Calculated properties

We ran r2SCAN meta-GGA on the (11-1) surface of La2W3O12 [C2/c] (ending in half a plane of O over O, O, WO, half a plane of O and La, from the bulk band edges) and found that its VBM depth below vacuum is 8.77 eV.

We ran r2SCAN meta-GGA on the (001) surface of Ba3Hf2O7 [I4/mmm] (ending in O over Ba, from the bulk band edges) and found that its VBM depth below vacuum is 3.99 eV.

We ran HSE06 hybrid DFT on the (001) surface of Ga2AlVO6 [C2/c] (ending in O over 2 O, from the bulk band edges) and found that its VBM depth below vacuum is 6.82 eV.

When InPS4(001) surface [I-4] (terminated by half a plane of In over 2 S, from the bulk band edges) is calculated with HSE06 hybrid DFT, the VBM depth below vacuum is 7.28 eV.

We ran HSE06 hybrid DFT on chalcopyrite SnZnN2(001) surface (terminated by Zn (out of ZnSn) over 2 N, from the bulk band edges) and found that its VBM depth below vacuum is 5.23 eV.

We ran HSE06 hybrid DFT on the (010) surface of LiReO4 [P-1] (ending in O over LiReO (out of Li2ReO2), half a plane of O and LiO4, from the bulk band edges) and found that its VBM depth below vacuum is 9.15 eV.

We ran HSE06 hybrid DFT on the (010) surface of Hg2(H4TeO6)(H6TeO6)·2H2O [P-1] (ending in O over H (out of HO), H, O (out of HO), O, H (out of HO), H2Te, O (out of HO) and O, from the bulk band edges) and found that its VBM depth below vacuum is 6.97 eV.

We ran r2SCAN meta-GGA on the (100) surface of Na2LiBe2F7 [P-421m] (ending in LiF over F, from the bulk band edges) and found that its VBM depth below vacuum is 9.05 eV.

We ran HSE06 hybrid DFT on the (011) surface of Ca4MgS5 [Immm] (ending in half a plane of Mg over S, from the bulk band edges) and found that its VBM depth below vacuum is 5.77 eV.

We ran r²SCAN+rVV10 on C9H7AgBF4N7(100) surface [P21/m] (terminated by 2 H over 2 H, 2 C (out of C4N2), 2 C, 2 C, 3 N, 2 H, C2N2 (out of C4N2), F and F, from the bulk band edges) and found that its VBM depth below vacuum is 4.63 eV.

When the (100) surface of CsSnI3 [P4/mbm] (ending in I over CsSnI, from the bulk band edges) is calculated with HSE06 hybrid DFT, the VBM depth below vacuum is 4.64 eV. Measurements on CsSnI3 (Pnma) find an ionisation energy of 5.63 eV (powder, He I UPS after Ar sputtering).

When trirutile Ta2CoO6(100) surface (terminated by 3 O over CoTa2, from the bulk band edges) is calculated with r²SCAN+U, the VBM depth below vacuum is 8.09 eV.

When Ru3Ti2As2(10-11) surface [R3m] (terminated by half a plane of As over Ti, from the bulk band edges) is calculated with r2SCAN meta-GGA, the VBM depth below vacuum is 3.67 eV.

We ran HSE06 hybrid DFT on the (21-30) surface of wurtzite ZnSe [P63mc] (ending in ZnSe over ZnSe, from the bulk band edges) and found that its VBM depth below vacuum is 6.25 eV. Measurements on ZnSe (F-43m) find an ionisation energy of 6.82 eV (vacuum-cleaved surface).

We ran HSE06 hybrid DFT on In2Ag2Te3S(20-1) surface [C2] (terminated by Te over In, from the bulk band edges) and found that its VBM depth below vacuum is 5.57 eV.

We ran HSE06 hybrid DFT on the (100) surface of Ca3Ti2O7 [Cmc21] (ending in O over Ca, from the bulk band edges) and found that its VBM depth below vacuum is 5.31 eV.